First-principles data

According to hybrid DFT (HSE06), Rb$_2$Se$_5$ [C2/m] has a ⟨d⟩ from the Rb site to its 9 NNs of 3.636 Å. According to r2SCAN+D3(BJ), S [P21/c] (remark: doubtful) has a directionally averaged hole effective mass (harmonic mean) of 1.591 m₀. At the MACE-MPA-0 (machine-learned potential) level, RuIn$_2$ [P4/mmm] shows a volume per atom of 21.6 Å3/atom. According to r2SCAN+D3(BJ), C10H4Br2N4S4 [P21/c] (at 3 GPa) has a m$_e$* of 1.52 m₀. At the hybrid DFT (HSE06) level, Cd$_3$ZnSTe$_3$ [R3m] shows a calculated E$_g$ of 1.15 eV. At the hybrid DFT (HSE06) level, Zn$_4$HgSeTe$_4$ [P1] (+0.8% biaxial strain parallel to (001)) shows a volume per atom of 29.1 Å3/atom. At the DFT (PBEsol) level, BaSr4La4 [I4/mmm] shows a crystal density of 4.542 g/cc, a ⟨d$_{NN}$⟩ of 3.848 Å, a unit-cell parameter a of 11.75 Å, a unit-cell parameter c of 5.527 Å and a ⟨d⟩ from the La site to its 12 NNs of 3.900 Å. According to DFT (PBEsol), Pt6HfGe4 [P-6m2] has a c$_{33}$ of 226.6 GPa, a c$_{44}$ of 51.09 GPa, a Hill-averaged Poisson ratio of 0.407, a speed of sound (longitudinal, polycrystalline) of 3.820 km/s, an isotropic aggregate V$_S$ of 1.513 km/s and a θ$_D$^el of 202.0 K. In the lab, SnS (Pnma) shows a volume of 24.31 Å³/atom (diffraction). At the optB88-vdW level, β-SnS shows a volume per atom of 25.6 Å3/atom. According to WC, stannite-type Cu$_2$CoSnS$_4$ (remark: not the ground state) has a net magnetization of 0.31 μB per atom. At the MACE-MPA-0 (machine-learned potential) level, Ti7Sn [I4/mmm] (on the lattice of V7Sn) shows a c$_{44}$ of 69.19 GPa, a Hill-averaged Poisson ratio of 0.400, a speed of sound (longitudinal, polycrystalline) of 6.672 km/s, an isotropic aggregate V$_S$ of 2.724 km/s and a θ$_D$^el of 378.5 K. At the PET-OMat-S (machine-learned potential) level, MoFeGaC [P-3m1] shows a formation energy per atom of -0.08 eV atom⁻¹.